Within r2SCAN, Sc5PS4 in Immm, #71 is found to have a volume per atom of 18 Å^3/atom.
When PtB (P63/mmc) is measured, the volume is 9.91 Å³/atom (diffraction). PtB in R-3m, #166 was studied in PBEsol, where its volume per atom equals 11 Å^3/atom.
Fe31Ga in Fm-3m was studied in r2SCAN, where its volume per atom equals 12 Å^3/atom.
As measured, CdGa2Te4 (I-4) has a volume of 31.32 Å³/atom (diffraction). defect chalcopyrite CdGa2Te4 was studied in r2SCAN, where its volume per atom equals 33 Å^3/atom.